With DFT (PBEsol), we obtain for ordered Ge0.25Si0.75C (#160) (pressure: 5 GPa) a ΔV/V of -2.813 %.
Calculations on ordered Sn0.75Si0.25O2 (#148) (+2.4% isotropic strain within the (0001) plane) with DFT (PBEsol) (remark: doubtful) yield a mean electronic dielectric constant ε_∞ of 5.751 and an orientationally averaged refractive index in the long-wavelength limit of 2.398.
Calculations on TiSi2O6 (C222) (+3% biaxial strain in the (001) plane) with DFT (PBE) yield an E_strain of 9.355 meV per atom and an average of the two in-plane principal stresses (tension taken as positive) of 3.212 GPa.
Calculations on CoCu (#194) with DFT (PBE) yield a net magnetization of 0.8 μ_B/atom.
With GFN1-xTB (tight binding), we obtain for W2Mo2S7Se (#156) (-0.5% isotropic strain within the (0001) plane) an average electron effective mass of 0.92 mₑ.
With CHGNet 0.3.0 (machine-learned potential), we obtain for GeSiO4 (Pmn21) (+3% shear strain between [001] and [100]) an E_strain of 3.386 meV per atom and a σ_shear of 4.124 GPa.
With CHGNet 0.3.0 (machine-learned potential), we obtain for CoAl3 (#221) (-3% [111] uniaxial strain) an average volume per atom of 14 A^3/atom.
With optB88-vdW, we obtain for PtGe3S2Se2 (#44) a formation enthalpy of -0.2 eV/atom.
Calculations on a sheet of InGaS2 (+1% biaxial strain in its plane) with r2SCAN meta-GGA yield an E_strain of 1.415 meV per atom and an avg. in-plane σ_2D (tension > 0) of 0.945 N/m.
With PBE+D3(BJ), we obtain for hexagonal Na3Sb (+1.5% (0001) biaxial strain, out-of-plane dimension fixed) (remark: without LO-TO splitting) a maximum zone-center phonon frequency (no LO-TO splitting) of 209 cm⁻¹.
With DFT (PBEsol), we obtain for ordered Hf0.5Zr0.5O2 (#7) (-0.8% isotropic strain within the (001) plane) an average volume per atom of 11 A^3/atom.
With rVV10, we obtain for Ge2SnMgO4 (#99) (pressure: 1.5 GPa) an a-axis length of 3.804 Å, a length of lattice vector c of 8.490 Å, a density ρ of 4.762 g/cm³, a mean NN distance of 2.082 Å, a smallest first-neighbour distance of germanium of 2.117 Å and a distance from Ge to its farthest first-shell neighbor of 2.132 Å.
With DFT (PBEsol), we obtain for AlIn3NSb3 (#160) an a-axis length of 8.485 Å, a length of lattice vector c of 10.40 Å, a density ρ of 5.769 g/cm³, a mean NN distance of 2.326 Å, a smallest first-neighbour distance of indium of 2.267 Å and a distance from In to its farthest first-shell neighbor of 2.267 Å.
Calculations on ZnS (#186) (-1.6% isotropic strain within the (0001) plane) with DFT (PBEsol) yield an average electron effective mass of 0.17 mₑ. In the lab, unstrained ZnS (F-43m) shows an electron mass of 0.2 m_e (infrared cyclotron resonance in pulsed fields).
Calculations on cubic CsGeI3 (#221) with DFT-LDA yield a calculated smallest direct gap of 0.276 eV. As measured, CsGeI3 (R3m) has a band gap of 1.6 eV.
With DFT (PBE), we obtain for MnIrSi (#62) a net magnetization of 1.1 μ_B/atom.
Calculations on Zr3WGe3Si5 (#3) ([010]–[100] shear strain: +2.25%) with DFT (PBE) yield an electronic density of states near the Fermi level (within about 0.4 eV) of 0.289 states/eV per atom, an E_strain of 2.465 meV per atom and a σ_shear of 2.142 GPa.
With WC, we obtain for YSc3In2N6 (#8) (-2.25% uniaxial deformation along [100], cell otherwise fixed) an average electron effective mass of 0.35 mₑ.
Calculations on BeHgS2 (R3m) with MACE-MPA-0 (machine-learned potential) yield an elastic stiffness constant C44 of 23.44 GPa, a ν_H of 0.326, a polycrystalline longitudinal elastic wave velocity v_l of 4.092 km/s, a polycrystalline transverse sound velocity of 2.079 km/s and an elastic-constant Debye temperature T_D of 254.8 K.
Calculations on ordered In0.5Al0.5N (#156) with PBE0 yield a calculated band gap of 2.8 eV. Measurements on In0.5Al0.5N (alloy, wurtzite, P63mc) find an optical gap of 2.56 eV (film, sputtered on sapphire, degenerate n-type 10^20-10^21 cm-3, Burstein-Moss shifted).
Calculations on Ga5AlNSb5 (#8) with DFT (PBE) yield a formation enthalpy of 0.0 eV/atom.
With DFT (PBEsol), we obtain for AlB2-type CrB2 a formation enthalpy of -0.4 eV/atom. When it is measured, the formation enthalpy is -31 kcal/mol (C32, hexagonal).
Calculations on IrNiSi (#216) with PW91 yield a calculated band gap of 0.0 eV.
Calculations on SiC (#187) with WC yield an electronic density of states near the Fermi level (within about 0.2 eV) of 0.291 states/eV per atom and a mean Fermi speed of 10.68 10⁵ m/s.
Calculations on BaSrHf2O6 (#123) (pressure: 5 GPa) with TPSS yield a calculated band gap of 3.8 eV.
Calculations on Zn2GaIn3O8 (#166) (+2.4% isotropic strain within the (0001) plane) with AM05 yield an E_strain of 11.03 meV per atom and an average of the two in-plane principal stresses (tension taken as positive) of 6.090 GPa.
With PET-MAD-S 1.6 (machine-learned potential), we obtain for ordered Ga0.5Al0.5N (#156) (+1% [1-100] uniaxial strain) an average volume per atom of 11 A^3/atom.
With DFT (PBE), we obtain for ZrNb5N6 (R32) an electronic density of states near the Fermi level (within about 0.4 eV) of 0.298 states/eV per atom.
Calculations on La2NiZnS6 (R-3) (at 4 GPa) with DFT (PBE) yield a ΔV/V of -4.559 %.
Calculations on InGeSbTe4 (I-4m2) with PET-OMAD-S (machine-learned potential) yield a lowest optical phonon frequency at Γ (imaginary shown as negative) of -75.49 cm⁻¹.
Calculations on NbWCN (#31) with DFT-LDA yield an a-axis length of 2.897 Å, a cell length b of 5.657 Å, a length of lattice vector c of 5.042 Å, a density ρ of 12.17 g/cm³ and a mean NN distance of 2.170 Å.
With PET-OMat-S (machine-learned potential), we obtain for CoNi3Si8 (#47) an average volume per atom of 13 A^3/atom.